At the HSE12s level, the (010) surface of RuBiSb (space group P21/c) (6.8 Å film) shows a calculated band-gap energy of 0.2 eV.

According to DFT-r2SCAN, silicon-site germanium in ScZr4TiSi4 (space group P4/m) (site fraction 1/16) has an electronic DOS in a window of about ±0.4 eV centered on the Fermi energy of 0.786 states/eV per atom.

At the SG4 level, the (110) surface plane of In2GeSTe2 (space group I4mm) (thickness t = 5.9 Å) (remark: doubtful) shows an electronic DOS in a window of about ±0.2 eV centered on the Fermi energy of 0.384 states/eV per atom.

At the DFT-HSE06 level, the (11-20) surface plane of CrTi2ZrN4 (space group R3m) (thickness t = 6.1 Å) shows a maximum atom-resolved spin moment of 3.200 Bohr magnetons.

At the DFT-PBEsol level, Ti5Co (space group P63/mmc) shows a calculated band-gap energy of 0.0 eV.

At the DFT-PBEsol level, a neutral selenium vacancy (next to 2 Sb and 1 Sc) in a sheet of ScSbSe2Te (30-atom cell, μi = μi(pure element)) shows a ΔEf of 2.1 eV.

At the DFT-PBEsol level, Fe4Ir (space group I4/m) shows a magnetic moment per atom of 2.0 μB/atom.

At the r²SCAN50 level, neutral interstitial antimony in ordered In0.875Al0.125As0.375Sb0.625 (space group P3m1) (48-atom simulation cell) (remark: doubtful) shows a net spin magnetic moment per cell of 0.500 Bohr magnetons and a maximum atom-resolved spin moment of 0.140 Bohr magnetons.

According to DFT (LDA), hafnium-site zirconium in HfTaV2Ge2 (space group P4mm) (site fraction 1/4) (remark: doubtful: it includes the strain energy of another functional's geometry) has a substitution energy of -0.1 eV.

According to r²SCAN+rVV10, a neutral aluminum-on-magnesium antisite defect (8-fold site) in Mg4Sc5Al (space group P4/mmm) (40-atom cell, μi = μi(pure element)) has a ΔEf of -1.0 eV.

According to HSEsol, the (11-20) surface of CsLaTe2 (space group R-3m) (7.0 Å film) has an electron affinity χ of 2.5 eV.

At the DFT-PBEsol level, the (110) surface plane of MnRu2As (space group Fm-3m) (thickness t = 6.3 Å) shows an average nearest-neighbour interatomic distance of 2.510 angstrom, a height difference between the highest and lowest nuclei in the film of 4.392 angstrom and a min. internuclear distance of 2.430 angstrom.

According to DFT-r2SCAN, a sheet of HfTiS2Se2 (space group C2/m) (2 layers) has an IP of 5.8 eV.

According to DFT-r2SCAN, aluminum-site rhodium in aluminum diboride (AlB2) (space group P6/mmm) (site fraction 1/18) (remark: doubtful) has a substitution energy of 0.4 eV.

In the lab, Ba2UMnO6 (Fm-3m) shows a = 8.52 Å (experimental value quoted from Galasso). At the DFT-PBEsol level, Ba2UMnO6 (space group Fm-3m) shows a lattice constant a of 8.359 angstrom.

According to rev-vdW-DF2, Lu substituting for Y (next to 6 Zn) in YZnSn (space group P63/mmc) (1 in 12) has an electronic DOS in a window of about ±0.4 eV centered on the Fermi energy of 0.204 states/eV per atom.

According to DFT-HSE06, nitrogen-site oxygen in Y5N (space group R-3m) (site fraction 1/4) has an electronic DOS in a window of about ±0.4 eV centered on the Fermi energy of 0.883 states/eV per atom.

Measurements on Ca3Pd2 (R-3) find a = 8.939, c = 16.9 Å (hR45). According to DFT-r2SCAN, Ca3Pd2 (space group R-3) has a lattice constant a of 8.918 angstrom and a cell parameter along the c axis of 16.90 angstrom.

According to r²SCAN+SOC, In7Al28As12S2Sb21 (space group P1) (near configuration) (remark: doubtful: it includes the strain energy of another functional's geometry) has a pair binding energy (negative = bound) of -0.366 eV.

At the BLYP level, molybdenum-site bismuth in HfMoO4 (space group I41/amd) (site fraction 1/4) (remark: doubtful: it includes the strain energy of another functional's geometry) shows a substitution energy of 2.3 eV.

According to DFT (LDA), U3Fe2PtGa3 (space group P3) has an electronic DOS in a window of about ±0.4 eV centered on the Fermi energy of 1.679 states/eV per atom, a spin polarisation in the vicinity of the Fermi level of 20.77 % and a maximum atom-resolved spin moment of 0.646 Bohr magnetons.

According to DFT-r2SCAN, the (001) surface of LaNiGe2 (space group Cmcm) (4.2 Å film) has an E_surf of 1.2 J/m^2.

At the DFT-PBEsol level, a neutral cobalt-on-manganese antisite defect in MoMn2Co (space group Fm-3m) (32-atom simulation cell) (remark: doubtful) shows an electronic DOS in a window of about ±0.4 eV centered on the Fermi energy of 0.771 states/eV per atom, a spin polarisation in the vicinity of the Fermi level of -6.33 %, a net spin magnetic moment per cell of 38.21 Bohr magnetons and a maximum atom-resolved spin moment of 2.071 Bohr magnetons.

At the DFT-PBEsol level, the (101) surface plane of Ti3Fe2Al (space group P4/mmm) (thickness t = 5.6 Å) shows an E_surf of 2.5 J/m^2.

According to DFT-r2SCAN, a neutral Al vacancy (8-fold site) in Ru3CoAl4 (space group P4/mmm) (32-atom cell, from the pure elements) has a ΔEf of 4.7 eV.

According to rev-vdW-DF2, the (110) surface of MgHf2Zr (space group P4mm) (8.8 Å film) has an electronic DOS in a window of about ±0.2 eV centered on the Fermi energy of 1.040 states/eV per atom.

According to DFT-PBEsol, ordered Hf0.5Ti0.5GeO4 (space group Imm2) has a heat of formation of -2.5 eV atom⁻¹.

According to DFT-r2SCAN, the (10-10) surface plane of Mg3Ir2CuIn3 (space group P-62m) (thickness t = 13.2 Å) has a calculated band-gap energy of 0.0 eV.

According to DFT-r2SCAN, arsenic-site tin (site 1 of 5) in ordered In0.875Al0.125As0.625Sb0.375 (space group Pm) (site fraction 1/10) (remark: doubtful) has a net spin magnetic moment per cell of 0.259 Bohr magnetons and a maximum atom-resolved spin moment of 0.055 Bohr magnetons.

At the r²SCAN+SOC level, CaAu2GaAl (space group P4/nmm) shows an average volume per atom of 20 Å^3/atom.

At the SOGGA level, molybdenum-site tantalum in gamma-molybdenum monocarbide (space group P-6m2) (site fraction 1/18) shows an electronic DOS in a window of about ±0.4 eV centered on the Fermi energy of 0.260 states/eV per atom.

At the DFT-HSE06 level, the (101) surface plane of Sc3Ir2Zn (space group P4/mmm) (thickness t = 6.1 Å) shows a work function of 3.5 eV.